Computed values

| Compound | Symmetry | Case | measured | Method | Remark | Computed electronic band gap [eV] |
|---|---|---|---|---|---|---|
| MgZr₃Pt₂PdIn₂(010) | Amm2 | 13.1 Å film | - | HSE06 | - | 0.00 |
| ZrMnGe | - | film with its surfaces parallel to the (001) planes, about 14 Å thick (on the ordered crystal's own axes), with Ta for the outermost Zr | - | PBEsol | - | 0.00 |
| K2OsO2Cl4 | I4/mmm | (101) surface, 10.8 Å film | - | LDA | doubtful: the cells may differ in a second way, such as a distortion that only some of them made, so their differences needn't come from the stated change | 1.56 |
| PdF4 | - | (100) film, about 12 Å thick, with Cl for the outermost F | - | HISS | - | 1.91 |
| YTe₂ | - | film with its surfaces parallel to the (100) planes, about 11 Å thick | - | HSE06 | - | 0.00 |
| CoPt₂Ni(110) | Pmm2 | 6.5 Å film | - | PBEsol+DMFT | - | 0.00 |
| Sn₆AsTe₃S₂(010) | C2/m | 19.1 Å film | - | HSE06 | - | 0.00 |
| Ta₂Pt₄Ni₃ | - | film with its surfaces parallel to the (001) planes, about 8 Å thick (on the ordered crystal's own axes) | - | LDA (VWN) | - | 0.00 |
| TaZn₃(0001) | P6₃/mmc | 11.1 Å film | - | LDA | - | 0.00 |
| Pt₇Ga₂Sn(100) | I4/mmm | 6.1 Å film | - | LDA (VWN) | - | 0.00 |
| TlO₃Cl(112̄0) | R3m | 8.9 Å film | - | HSE06 | - | 5.27 |
| aluminum diboride(112̄0) | P6/mmm | 7.5 Å film | - | HSE06 | - | 0.00 |
| Sc₃Au₂Cu(110) | P4/mmm | 4.7 Å film | - | HSE06 | - | 0.00 |
| Sr2GeO4 | P21/c | - | - | sX-LDA | - | 5.23 |
| WPt₅(010) | Cmmm | 17.6 Å film | - | HSE06 | - | 0.00 |
| LaZrNi₂Ge₂ | P3̄m1 | - | - | HSE06 | - | 0.00 |
| TaNb₂Ge₂(101) | P4/mbm | 9.4 Å film | - | HSE06 | - | 0.00 |
| Rb₂ZrBr₃Cl₃ | Fmm2 | - | - | HSE06 | - | 4.07 |
| Sc₅RuAl₄ | P4/mmm | - | - | HSE06 | - | 0.00 |
| SrCa₅Ni₃Si₉ | Amm2 | - | - | PBEsol | - | 0.00 |
| chromium diselenide | P3̄m1 | - | CrSe2 (1H (trigonal prismatic) monolayer, P63/mmc): band gap 0.75 eV (monolayer, film, nanostructure, scanning tunneling spectroscopy) | r2SCAN+rVV10 | - | 0.00 |
| 1T-tantalum ditelluride | P3̄m1 | free-standing 2D crystal, 2 layers | bulk TaTe2 (C2/m): band gap 0 eV (metallic, no gap) | HSE06+D3(BJ) | - | 0.00 |
| Ga₂BN₃(100) | Imm2 | 4.4 Å film | - | HSE12s | - | 2.38 |
| elpasolite cesium sodium iron chloride(110) | - | 7.3 Å film | Cs2NaFeCl6 (Fm-3m): optical gap 2.48 eV (at 90 K, by optical absorption, on a single crystal) | HSE06 | - | 3.26 |
| V₄CuTe₈ | F4̄3m | - | - | HSE06 | - | 0.00 |
| RuInO₄(001) | P2/c | 10.4 Å film | - | HSEsol | not the ground state | 1.59 |
| HfFePtAl | F4̄3m | - | - | HSE06 | - | 0.00 |
| Y₃PtAl₃Ge₂(101̄0) | P6̄2m | 18.0 Å film | - | HSE06 | - | 0.00 |
| Ag₆SnSb | P4/mmm | - | - | mBEEF | - | 0.00 |
| 1T-palladium diselenide | - | free-standing 2D crystal, 1 layer | PdSe2 (puckered pentagonal layered, Pbca): band gap 0.59 eV (few layers, film, 15 layers, 300 K, optical absorption) | HSEsol | - | 1.06 |
| BaAg2Ge2 | I4/mmm | (100) surface, 9.1 Å film | - | HSE06 | - | 0.00 |
| CaOCl | C2/m | free-standing 2D crystal, 2 layers | - | HSE06+D3 | - | 5.18 |